DFT-PBEsol predicts that intermetallic MnFe3 in Pmma (+3% uniaxial strain along [100]) has a net magnetic moment of 1.81 μB/atom.

DFT-PBEsol predicts that CoCu3Pt4 in P4/mmm has a net magnetic moment of 0.33 μB/atom.

vdW-DF-cx gives intermetallic VIr in Pm-3m a net magnetic moment of 0.82 μB/atom.

DFT-HSE06 gives intermetallic CoPt2Zn in P4mm a net magnetic moment of 0.57 μB/atom.

DFT (LDA) predicts that intermetallic CrPtAl in P63/mmc (remark: not the ground state) has a net magnetic moment of 1.03 μB/atom.

DFT-HSE06 predicts that Hf4Mn2Fe3Co3 in R-3m has a net magnetic moment of 1.13 μB/atom.

DFT-r2SCAN gives intermetallic Pd2Co3Pt2Ni in I-4m2 (-0.75% biaxial strain in the (100) plane) a net magnetic moment of 1.10 μB/atom.

PBEsol+SOC gives the cobalt nickel indium antimonide CoNiInSb in Pmma (-1.5% biaxial strain in the (100) plane) a net magnetic moment of 0.11 μB/atom.

DFT-r2SCAN predicts that intermetallic FeNi9Zn2 in P4/mmm (-3% biaxial strain in the (001) plane) has a net magnetic moment of 0.64 μB/atom.

DFT-r2SCAN predicts that rhombohedral BiFeO3 (+2% biaxial strain in the (11-20) plane, other dimensions held) has a net magnetic moment of 0.00 μB/atom. In experiments on BiFeO3 (perovskite), the saturation moment per atom is 0.01 μB (in a saturating field, 5 K, weak ferromagnetism of canted antiferromagnet, epitaxial film, SQUID magnetometry).

AM05 gives intermetallic CrSn12 in Im-3 a net magnetic moment of 0.25 μB/atom.

DFT-PBEsol predicts that Sr2Mn3Sb2O2 in I4/mmm (spins alternating (100) planes) has a net magnetic moment of 0.00 μB/atom.

rVV10+SOC predicts that V2Pt2Se5Te3 in P3m1 (on the lattice of Ta2Pt2Se5Te3) has a net magnetic moment of 0.20 μB/atom.

DFT-r2SCAN gives intermetallic MnFe5Pd2 in Pmmm (-1% biaxial strain in the (001) plane) a net magnetic moment of 2.40 μB/atom.

DFT-r2SCAN gives EuZnSbF in P4/nmm (+0.75% shear strain between [001] and [100]) a net magnetic moment of 1.74 μB/atom.

MS0 predicts that RuPd3Ge2Si2 in P4mm (+1.5% biaxial strain in the (001) plane) has a net magnetic moment of 0.07 μB/atom.

DFT-PBEsol predicts that Fe5RhPt2 in I4/mmm (+2% biaxial strain in the (001) plane, other dimensions held) has a net magnetic moment of 1.88 μB/atom.

DFT-PBEsol gives the calcium manganese oxide CaMnO2 in P4/mmm (remark: not the ground state) a net magnetic moment of 0.81 μB/atom.

WC predicts that intermetallic LaMnIn5 in P4/mmm has a net magnetic moment of 0.38 μB/atom.

r2SCAN+rVV10 gives the vanadium tin platinum sulfide VSn2PtS8 in P-3m1 a net magnetic moment of 0.08 μB/atom.

DFT-HSE06 predicts that Y3MnFeSb3O14 in R-3m has a net magnetic moment of 0.41 μB/atom.

LDA+U gives the chromium nickel fluoride CrNiF6 in R-3 (-2% biaxial strain in the (0001) plane) a net magnetic moment of 0.00 μB/atom.

DFT-PBEsol predicts that V3Fe4 in I4/mmm (+2% biaxial strain in the (001) plane, other dimensions held) (remark: doubtful) has a net magnetic moment of 0.89 μB/atom.

DFT (LDA) gives CrTiNbN3 in P3m1 a net magnetic moment of 0.35 μB/atom.

DFT-r2SCAN gives BaMnOsO6 in P312 (spins up-up-down) a net magnetic moment of 0.11 μB/atom.

DFT-HSE06 predicts that Ba2PrRuO6 in P4/mmm has a net magnetic moment of 0.30 μB/atom.

vdW-DF-cx predicts that intermetallic MnCo3Fe2Ni2 in P-4m2 (remark: not the ground state) has a net magnetic moment of 1.33 μB/atom.

DFT-HSE06 predicts that the vanadium telluride VTe2 in P63mc (+1.5% biaxial strain in the (0001) plane) (remark: doubtful) has a net magnetic moment of 0.47 μB/atom.

HISS gives intermetallic URhAl in P-62m (+1.5% uniaxial strain along [0001]) a net magnetic moment of 0.74 μB/atom. Experimentally, unstrained URhAl (P-62m) has a saturation moment per atom of 0.35 μB (single crystal, 2 K, SQUID magnetometry).

DFT-PBEsol gives the cesium neptunium silver sulfide CsNpAgS3 in Cmcm a net magnetic moment of 0.50 μB/atom.

DFT-PBEsol predicts that intermetallic MnPt2Ni4 in C2/m has a net magnetic moment of 0.93 μB/atom.

WC gives CrVMoN3 in P3m1 (on the lattice of CrVZrN3) (remark: doubtful) a net magnetic moment of 0.19 μB/atom.